Calculated properties

## Sc$_2$InN$_3$ (I4/mmm, no. 139)
PET-MAD-S 1.6 (machine-learned potential) results
Hill shear modulus: 131.3 GPa
Young's modulus E in the Hill approximation: 319.7 GPa
C$_{11}$: 387.0 GPa
C$_{12}$: 64.79 GPa
C$_{13}$: 118.7 GPa
C$_{33}$: 321.4 GPa

## CoCuAg$_2$ (P4/mmm, no. 123)
EAM (force field) results
Hill shear modulus: 43.16 GPa
Young's modulus E in the Hill approximation: 117.0 GPa
C$_{11}$: 206.3 GPa
C$_{12}$: 81.14 GPa
C$_{13}$: 120.3 GPa
C$_{33}$: 158.3 GPa

## PbS (Fm-3m), on the lattice of PbSe
DFT-PBEsol results
Hill shear modulus: 27.23 GPa
Young's modulus E in the Hill approximation: 66.00 GPa
C$_{11}$: 91.57 GPa
C$_{12}$: 11.46 GPa
C$_{44}$: 20.94 GPa
ν (Hill average): 0.212
lab value: unstrained PbS (Fm-3m): C12 = 29.8 GPa (300 K), C44 = 25 GPa (single crystal); unstrained PbS (cubic, Fm-3m): shear modulus = 33 GPa (polycrystal, 293 K), Young's modulus = 84 GPa (293 K, polycrystal average from single-crystal data); unstrained PbS (galena, Fm-3m): C11 = 127 GPa (single crystal, 298 K); unstrained PbS (rock salt, Fm-3m): Poisson's ratio = 0.28 (ultrasonic sound velocity)

## α-cristobalite SiO$_2$ (P4$_1$2$_1$2, no. 92)
DFT-PBE results
Hill shear modulus: 41.27 GPa
Young's modulus E in the Hill approximation: 64.26 GPa
C$_{11}$: 57.91 GPa
C$_{12}$: 1.62 GPa
C$_{13}$: -6.81 GPa
lab value: shear modulus = 39.1 GPa (α-cristobalite, 298 K, isotropic average), Young's modulus = 65 GPa (low cristobalite, 296 K), C11 = 59.4 GPa (Brillouin scattering), C12 = 3.8 GPa (single crystal, Brillouin scattering), C13 = -4.4 GPa (single crystal, Brillouin scattering)

## Ag$_3$Cu$_2$NiSn$_2$ (Pmm2, no. 25)
MACE-MPA-0 (machine-learned potential) results
Hill shear modulus: 23.53 GPa
Young's modulus E in the Hill approximation: 64.60 GPa
ν (Hill average): 0.373
aggregate compressional wave velocity V$_P$: 3.542 km/s
isotropic aggregate V$_S$: 1.595 km/s
Debye temperature Θ$_D$ from the average sound velocity: 209.3 K

## MnFe$_2$Pd (P$\bar{6}$m2, no. 187)
MACE-MPA-0 (machine-learned potential) results
Hill shear modulus: 47.97 GPa
Young's modulus E in the Hill approximation: 128.1 GPa
C$_{11}$: 201.8 GPa
C$_{12}$: 119.6 GPa
C$_{13}$: 62.00 GPa
C$_{33}$: 274.3 GPa

## RbTlBr4 (P21/c)
PET-OMat-S (machine-learned potential) results
Hill shear modulus: 5.11 GPa
Young's modulus E in the Hill approximation: 13.38 GPa
ν (Hill average): 0.310
aggregate compressional wave velocity V$_P$: 2.086 km/s
isotropic aggregate V$_S$: 1.095 km/s
Debye temperature Θ$_D$ from the average sound velocity: 107.0 K

## ordered Sn$_{0.0625}$Ge$_{0.0625}$Si$_{0.875}$ (P$\bar{4}$2m, no. 111)
DFT-PBEsol results
Hill shear modulus: 56.50 GPa
Young's modulus E in the Hill approximation: 139.4 GPa
C$_{11}$: 144.7 GPa
C$_{12}$: 58.69 GPa
C$_{13}$: 58.74 GPa

## Hf$_2$RuN$_3$ (I4/mmm, no. 139)
PET-OMat-S (machine-learned potential) results
Hill shear modulus: 115.8 GPa
Young's modulus E in the Hill approximation: 300.1 GPa
C$_{11}$: 437.3 GPa
C$_{12}$: 197.8 GPa
C$_{13}$: 121.2 GPa
C$_{33}$: 453.3 GPa

## ordered Ga$_{0.25}$Sc$_{0.75}$N (Cmmm, no. 65)
PET-OMAD-S (machine-learned potential) results
Hill shear modulus: 132.7 GPa
Young's modulus E in the Hill approximation: 326.1 GPa
ν (Hill average): 0.229
aggregate compressional wave velocity V$_P$: 8.659 km/s
isotropic aggregate V$_S$: 5.133 km/s
Debye temperature Θ$_D$ from the average sound velocity: 767.1 K

## BaFe$_2$ZrO$_6$ (P4/mmm, no. 123)
PET-OMat-S (machine-learned potential) results
Hill shear modulus: 54.50 GPa
Young's modulus E in the Hill approximation: 145.5 GPa
C$_{11}$: 244.4 GPa
C$_{12}$: 123.6 GPa
C$_{13}$: 82.13 GPa
C$_{33}$: 259.6 GPa

## RuPdNi$_2$Ge$_4$ (Pm, no. 6)
MACE-MPA-0 (machine-learned potential) results
Hill shear modulus: 48.47 GPa
Young's modulus E in the Hill approximation: 129.1 GPa

## PbS$_2$O$_5$ (P2$_1$/c, no. 14)
MACE-MPA-0 (machine-learned potential) results
remark: doubtful: it relaxed to a cell whose proportions differ from the given one's by over 8%
Hill shear modulus: 8.13 GPa
Young's modulus E in the Hill approximation: 19.15 GPa
ν (Hill average): 0.177
aggregate compressional wave velocity V$_P$: 2.273 km/s
isotropic aggregate V$_S$: 1.424 km/s
Debye temperature Θ$_D$ from the average sound velocity: 177.6 K

## SnPb2SeTe2 (P-3m1)
PET-OMat-S (machine-learned potential) results
Hill shear modulus: 20.06 GPa
Young's modulus E in the Hill approximation: 51.73 GPa
C$_{11}$: 66.72 GPa
C$_{12}$: 22.19 GPa
C$_{13}$: 34.00 GPa
C$_{33}$: 55.19 GPa

## MoSi$_3$C$_4$ (P3m1, no. 156)
MACE-MPA-0 (machine-learned potential) results
Hill shear modulus: 102.7 GPa
Young's modulus E in the Hill approximation: 260.5 GPa
C$_{11}$: 343.7 GPa
C$_{12}$: 98.74 GPa
C$_{13}$: 105.1 GPa
C$_{33}$: 378.8 GPa

## Ru$_2$Al$_9$ (P2$_1$/c, no. 14)
SevenNet-0 (machine-learned potential) results
Hill shear modulus: 12.67 GPa
Young's modulus E in the Hill approximation: 35.95 GPa

## AuCu$_5$Sn$_6$ (C2/m, no. 12)
PET-OMat-S (machine-learned potential) results
Hill shear modulus: 27.62 GPa
Young's modulus E in the Hill approximation: 72.85 GPa

## wurtzite GaSb (P6$_3$mc, no. 186)
DFT-PBE results
remark: doubtful
Hill shear modulus: 26.50 GPa
Young's modulus E in the Hill approximation: 66.46 GPa
C$_{11}$: 82.26 GPa
C$_{12}$: 33.05 GPa
C$_{13}$: 18.32 GPa
C$_{33}$: 101.7 GPa
lab value: GaSb (F-43m): shear modulus = 34.2 GPa (isotropic average of measured elastic constants); GaSb (zincblende, F-43m): Young's modulus = 88 GPa (isotropic polycrystal average)

## ZrVC$_2$ (P4/mmm, no. 123)
MACE-MPA-0 (machine-learned potential) results
Hill shear modulus: 151.6 GPa
Young's modulus E in the Hill approximation: 376.9 GPa
C$_{11}$: 430.9 GPa
C$_{12}$: 190.7 GPa
C$_{13}$: 100.6 GPa
C$_{33}$: 552.9 GPa

## GeH (P-3m1)
rev-vdW-DF2 results
Hill shear modulus: 16.62 GPa
Young's modulus E in the Hill approximation: 39.53 GPa
C$_{11}$: 95.34 GPa
C$_{12}$: 23.21 GPa
C$_{13}$: 5.64 GPa

## SrSc2B2O7 (R32)
MACE-MPA-0 (machine-learned potential) results
Hill shear modulus: 19.33 GPa
Young's modulus E in the Hill approximation: 53.11 GPa
C$_{11}$: 102.4 GPa
C$_{12}$: 46.63 GPa
C$_{13}$: 48.03 GPa
C$_{33}$: 148.0 GPa

## pyrite-type SiP$_2$ (Pa$\bar{3}$, no. 205)
PET-OMAD-S (machine-learned potential) results
Hill shear modulus: 71.02 GPa
Young's modulus E in the Hill approximation: 176.8 GPa
C$_{11}$: 205.1 GPa
C$_{12}$: 70.33 GPa
C$_{44}$: 73.55 GPa
ν (Hill average): 0.244

## CoNiCu$_2$ (P3m1, no. 156)
EAM (force field) results
Hill shear modulus: 60.06 GPa
Young's modulus E in the Hill approximation: 157.8 GPa
C$_{11}$: 245.3 GPa
C$_{12}$: 120.5 GPa
C$_{13}$: 70.88 GPa
C$_{33}$: 258.1 GPa

## ordered InAs$_{0.5}$Sb$_{0.5}$ (P$\bar{4}$m2, no. 115)
PET-MAD-S 1.6 (machine-learned potential) results
Hill shear modulus: 21.92 GPa
Young's modulus E in the Hill approximation: 57.20 GPa
C$_{11}$: 82.88 GPa
C$_{12}$: 23.67 GPa
C$_{13}$: 39.60 GPa
C$_{33}$: 67.86 GPa